Simulation summary

crystal  space group  case  theory  remark  result  measured
InCo2Mn  Fm-3m, #225  using the MnCo2Al cell parameters  HSE06  -  DOS within ~0.2 eV of EF 0.347 states/eV per atom; spin polarization near the Fermi level -30.82 %; highest spin moment of any atom 3.953 μ_B  -
Cu3AgRu2  Amm2, #38  -  LDA  -  DOS within ~0.2 eV of EF 1.141 states/eV per atom  -
Pd3TeSSe4  P3m1, #156  biaxially strained by +1% in the (0001) plane  LDA  -  DOS within ~0.2 eV of EF 0.444 states/eV per atom  -
Ti2TaAl3  Cmmm  -  vdW-DF3-opt2  -  DOS within ~0.2 eV of EF 0.667 states/eV per atom  -
Pb3CGe2  Imm2, #44  external pressure of 6 GPa  r²SCAN  -  DOS within ~0.2 eV of EF 0.128 states/eV per atom  -
Fe8Ru  I4/mmm, #139  -  PBEsol  doubtful  DOS within ~0.2 eV of EF 1.422 states/eV per atom; spin polarization near the Fermi level -2.48 %; highest spin moment of any atom 1.388 μ_B  -
V3MoCo3Al  P-6m2  -  r²SCAN  -  DOS within ~0.2 eV of EF 1.073 states/eV per atom  -
Zr5S4  I4/m, #87  biaxially strained by +1.5% in the (001) plane  LDA  -  DOS within ~0.2 eV of EF 0.752 states/eV per atom  -
ZnMn3La2Si4  P-4m2, #115  spin-paired calculation  rev-vdW-DF2  -  DOS within ~0.2 eV of EF 1.132 states/eV per atom  -
Cr3Al2B2  Cmmm  -  r²SCAN  not the ground state  DOS within ~0.2 eV of EF 0.350 states/eV per atom; spin polarization near the Fermi level -63.70 %; highest spin moment of any atom 2.611 μ_B  -
Ga2B2NP3  P3m1, #156  -  HSE06  -  DOS within ~0.2 eV of EF 0.054 states/eV per atom  -
PdSi  Pm-3m, #221  -  HSE06  -  DOS within ~0.2 eV of EF 0.281 states/eV per atom; average band velocity magnitude at EF 10.62 10⁵ m/s; relative energy vs. the Pnma polymorph 306.3 meV atom⁻¹  -
GaZnV  P63/mmc, #194  -  r²SCAN+D3(BJ)  -  DOS within ~0.2 eV of EF 0.561 states/eV per atom; spin polarization near the Fermi level 11.13 %; highest spin moment of any atom 1.534 μ_B  -
AgYHfMg  P4mm, #99  using the MgHfZrAg cell parameters  r²SCAN  -  DOS within ~0.2 eV of EF 1.050 states/eV per atom; average band velocity magnitude at EF 2.841 10⁵ m/s  -
Ni2PtCo3Mn2  Pmm2, #25  -  r²SCAN+rVV10  -  DOS within ~0.2 eV of EF 0.588 states/eV per atom; spin polarization near the Fermi level -46.37 %; highest spin moment of any atom 3.660 μ_B  -
Sn2IrCa  Cmcm, #63  applied [010]–[001] shear of +1.5%  LDA  -  DOS within ~0.2 eV of EF 0.392 states/eV per atom  -
Ga2CuMn  P4/mmm, #123  -  MS2  -  DOS within ~0.2 eV of EF 0.335 states/eV per atom; average band velocity magnitude at EF 5.833 10⁵ m/s; spin polarization near the Fermi level 21.27 %; highest spin moment of any atom 2.505 μ_B  -
Ga5RuU  P4/mmm, #123  -  HSE06  not the ground state; doubtful: the run may have ended in a false, metastable or unconverged electronic or spin state  DOS within ~0.2 eV of EF 0.366 states/eV per atom; spin polarization near the Fermi level 5.76 %; highest spin moment of any atom 2.020 μ_B  -
Ag3Au4Pd  I4/mmm, #139  +2.4% equibiaxial strain in (001), other strain components zero  r²SCAN  -  DOS within ~0.2 eV of EF 0.290 states/eV per atom; strain energy 15.45 meV atom⁻¹; average in-plane stress (σxx + σyy)/2 (tensile > 0) 5.622 GPa  -
SnTi3  Cmcm, #63  applied [100]–[010] shear of +1.12%  BEEF-vdW  -  DOS within ~0.2 eV of EF 0.990 states/eV per atom  -
Sn2TaS6  R-3, #148  -  LDA  -  DOS within ~0.2 eV of EF 0.231 states/eV per atom  -
Mn3TaZr2  P4/mmm, #123  [001] axis strained uniaxially by +1.6%  optPBE-vdW  -  DOS within ~0.2 eV of EF 0.976 states/eV per atom; highest spin moment of any atom 0.697 μ_B; strain energy 0.249 meV atom⁻¹; longitudinal stress in uniaxial tension (+) or compression (−) 3.988 GPa  -
CoIrTi4  P4/mmm, #123  -  r²SCAN  -  DOS within ~0.2 eV of EF 0.548 states/eV per atom; spin polarization near the Fermi level 4.36 %  -
SrIr2Si2  I4/mmm  -1.5% uniaxial strain along [100]  r²SCAN  -  DOS within ~0.2 eV of EF 0.246 states/eV per atom; strain energy 3.184 meV atom⁻¹; longitudinal stress in uniaxial tension (+) or compression (−) -3.725 GPa  -
PtCo3Fe3Mn  P4mm, #99  -  HSE06  not the ground state; doubtful: it relaxed to a cell whose proportions differ from the given one's by over 8%  DOS within ~0.2 eV of EF 0.312 states/eV per atom; spin polarization near the Fermi level -35.59 %; highest spin moment of any atom 4.127 μ_B  -
SnFe3  P63/mmc, #194  [1-100] axis strained uniaxially by -0.5%  HSE06  -  DOS within ~0.2 eV of EF 0.284 states/eV per atom; spin polarization near the Fermi level -17.12 %; highest spin moment of any atom 2.956 μ_B  unstrained SnFe3 (P63/mmc): ordered moment 2.27 μB (single crystal, for Fe, 2 K, SQUID saturation magnetisation per Fe)
GaFe5Ti4  P4/mmm, #123  -  MS1  -  DOS within ~0.2 eV of EF 0.264 states/eV per atom  -
IrZr6Sb2  P-62m, #189  biaxially strained by +1.2% in the (0001) plane  r²SCAN  -  DOS within ~0.2 eV of EF 0.623 states/eV per atom; strain energy 4.192 meV atom⁻¹; average in-plane stress (σxx + σyy)/2 (tensile > 0) 2.727 GPa  -
Au4Pt2Ca  I4/mmm, #139  -  WC  -  DOS within ~0.2 eV of EF 0.415 states/eV per atom  -
HfLu3N4  Cmmm, #65  using the Y3HfN4 cell parameters  PBEsol  -  DOS within ~0.2 eV of EF 0.137 states/eV per atom  -
PtLi8  I4/mmm  -  LDA  -  DOS within ~0.2 eV of EF 0.408 states/eV per atom  -
SnSiTe3  P-31m  +1.5% biaxial strain in the (0001) plane, other dimensions held  rev-vdW-DF2  -  DOS within ~0.2 eV of EF 0.455 states/eV per atom; strain energy 3.232 meV atom⁻¹; average in-plane stress (σxx + σyy)/2 (tensile > 0) 1.104 GPa  -